Simulation summary

formula, symmetry, system, experiment, theory, calculated bandgap energy [eV]
monoclinic ordered Ga0.75Al0.25N, "Cm, #8", -, "Ga0.75Al0.25N (alloy): optical gap 4.2 eV (film, nanostructure, 10 K, approximate absorption edge, waveguide layer in GaN quantum dot heterostructure, photoluminescence excitation)", PBE, 2.2
2H epsilon-GaSe, -, -, "band gap 2.1 eV (layered bulk, photoluminescence)", r²SCAN+D3(BJ), 1.3
t-ZrO2 (100), -, 16.3 Å film, "bulk ZrO2 (tetragonal, P42/nmc): band gap 5.8 eV", HSE06@PBE, 5.4
tetragonal KCsH2F4, "I422, #97", -, -, GW (G0W0@PBEsol), 10.3
tetragonal ordered Sn0.5Ge0.5O2 (100), "I-4m2, #119", 3.9 Å film, -, r²SCAN, 2.8
trigonal ordered Na1.5Li1.5Sb (11-20), "P3m1, #156", 12.7 Å film, -, HSE06@PBE, 1.4
hexagonal Al2Bi2Cu2S3Cl8, "P6_3/m, #176", "2D slab, 2 layers", -, PBE+D3(BJ), 1.3
hexagonal ordered Mg0.5Zn0.5O (11-20), "P-6m2, #187", 3.5 Å film, Mg0.5Zn0.5O (alloy): band gap 4.5 eV (film), LDA, 1.8
orthorhombic Al2InP3 (100), "Cmc2_1, #36", 17.9 Å film, -, HSE06@PBE, 2.4
cubic NiP2 (001), -, 13.5 Å film, "bulk NiP2 (monoclinic, C2/c): band gap 0.5 eV (polycrystal, thermal gap extrapolated to 0 K, resistivity vs temperature)", PBEsol, 0.0
Al4GeO8, C2/m, "(001) surface, 22.7 Å film", -, PBEsol, 2.1
monoclinic Bi3Sb3Se2STe6, "Cm, #8", -, -, PBE0, 0.9